| crystal | symmetry | system | functional | remark | calculated smallest direct gap [eV] | observed |
|---|---|---|---|---|---|---|
| (11-20) 2H-silver cobaltite surface | #194 | thickness t = 7.1 Å | HSE06 | - | 1.855 | - |
| ordered Sn0.5Ge0.5Se | #11 | atomically thin sheet, N = 3 layers | HSE06@PBE | doubtful: the step to a band edge, which was taken from another method's bands, may not hold here | 1.373 | - |
| GaInO3 | #161 | - | HSE06@PBE | - | 3.406 | GaInO3 (β-Ga2O3 type, C2/m): band gap 3.3 eV (approximate) |
| (11-20) ordered Cd0.5Zn0.5S surface | #160 | thickness t = 4.0 Å | LDA | - | 2.429 | - |
| (110) zinc-blende Si0.5Ge0.5 surface | #216 | 15.9 Å layer with hydrogen surface passivation | LDA | - | 0.875 | - |
| (100) stannite copper cadmium germanium selenide surface | #121 | thickness t = 8.6 Å | r²SCAN | - | 0.855 | bulk Cu2CdGeSe4 (I-42m): band gap 1.14 eV (powder, external quantum efficiency edge) |
| GeBiSbTe4 | #11 | - | HSE06@PBE | - | 0.680 | GeBiSbTe4 (trigonal, R-3m): band gap 0.2 eV |
| MoSSe | #186 | atomically thin sheet, N = 4 layers | LDA | doubtful: the gap is so narrow that the bands may be crossed or inverted | 0.320 | - |